First-principles data

Within HSE06, Ga2Al2P3Bi (P3m1, #156) is found to have a density of states within about 0.2 eV of the Fermi level of 0.077 states/eV per atom, a shear modulus (Hill average) of 38.19 GPa, a Young's modulus (Hill average) of 97.56 GPa, an elastic constant C11 of 126.1 GPa, an elastic constant C12 of 53.00 GPa and an elastic constant C13 of 36.07 GPa.

B2NP (P-4m2, #115) (at 8 GPa) was studied in PBEsol, where its lowest optical phonon at the zone centre (negative if imaginary) equals 396.6 cm⁻¹.

SiO2 (C2) (+1.5% uniaxial strain along [100], other dimensions held) was studied in HSE06, where its calculated smallest direct gap equals 7.464 eV. Measurements on unstrained SiO2 (P42/mnm) find an optical gap of 8.75 eV (single crystal, 290 K, optical absorption threshold).

HgAl2Se2 (R-3m, #166) was studied in HSE06, where its calculated band gap equals 1.97 eV.

Within r2SCAN, Ni4MnGe3 (Im-3m, #229) (remark: not the ground state) is found to have a density of 8.622 g/cm³, a mean distance to the nearest neighbour of 2.513 Å, a lattice constant a of 5.804 Å and a mean distance from the Mn site to its 8 nearest neighbours of 2.513 Å.

CoNiCuSn2 (P3m1, #156) (-2% biaxial strain in the (11-20) plane) was studied in PBEsol, where its volume equals 15.0 Å³/atom.

Within PBEsol, In2AlP2As (P-3m1, #164) is found to have a volume of 19.5 Å³/atom.

Ag5Al (P4/mmm) (-0.75% uniaxial strain along [100]) was studied in r2SCAN, where its lowest optical phonon at the zone centre (negative if imaginary) equals 54.89 cm⁻¹.

Within HISS+SOC, La2Pd2Sn (Immm) is found to have a volume of 24.5 Å³/atom.

Within PET-OMAD-S (machine-learned potential), ScGe (Cmcm) (+4.5% shear strain between [001] and [100]) (remark: without LO-TO splitting) is found to have a highest zone-center phonon frequency of 290 cm-1.

La4Pd2Zn2BC (I4/mmm, #139) (+2.4% uniaxial strain along [100]) was studied in MS0, where its calculated band gap equals 0.00 eV.

TaNbSi4 (Cm, #8) was studied in PET-MAD-S 1.6 (machine-learned potential), where its lowest optical phonon at the zone centre (negative if imaginary) equals 113.8 cm⁻¹.

Mg6AlSn (P4/mmm) was studied in HSE12, where its density of states within about 0.2 eV of the Fermi level equals 0.326 states/eV per atom.

Within r2SCAN+SOC, IrCu3 (P-6m2) (remark: doubtful) is found to have a mean Fermi velocity of 4.731 10⁵ m/s.

Within r2SCAN, Cs4BaSr3Bi4 (I-42m, #121) (-0.8% biaxial strain in the (001) plane) is found to have a volume of 51.4 Å³/atom.

Within PBEsol, zircon-type lutetium orthovanadate (I4_1/amd, #141) (-1.2% uniaxial strain along [001]) is found to have a lowest optical phonon at the zone centre (negative if imaginary) of 90.43 cm⁻¹, a mean electronic relative permittivity of 4.492, a long-wavelength refractive index (mean over directions) of 2.119 and a birefringence (extraordinary less ordinary index) of 0.194.

Within HSE06, SrRuSn3 (I4mm, #107) (remark: doubtful: it includes the strain energy of another functional's geometry) is found to have a formation energy of -0.37 eV/atom.

Within HSE06, Al3GaPNAs2 (Amm2) is found to have a volume of 18.9 Å³/atom.

C2F6O3 (P-1, #2) (at 6 GPa) was studied in rVV10, where its volume equals 9.7 Å³/atom. Measurements on C2F6O3 (P-1) at ambient pressure find a volume of 12.73 Å³/atom (diffraction).

Within N12, In2Ga2AsSb3 (Pmm2, #25) is found to have a formation energy of -0.10 eV/atom.

D022 VPd3 (I4/mmm) was studied in LDA (VWN), where its net magnetic moment equals 0.00 μB/atom.

Mg2ZnNi (P4/mmm, #123) was studied in HSE06, where its density of states within about 0.2 eV of the Fermi level equals 0.313 states/eV per atom.

HfSi5C6 (R3, #146) (+1.5% biaxial strain in the (0001) plane) was studied in evGW@r2SCAN, where its calculated band gap equals 2.35 eV.

Within TM, ZrNbAs (I4/mmm, #139) (-1.6% biaxial strain in the (001) plane) is found to have a volume of 17.8 Å³/atom.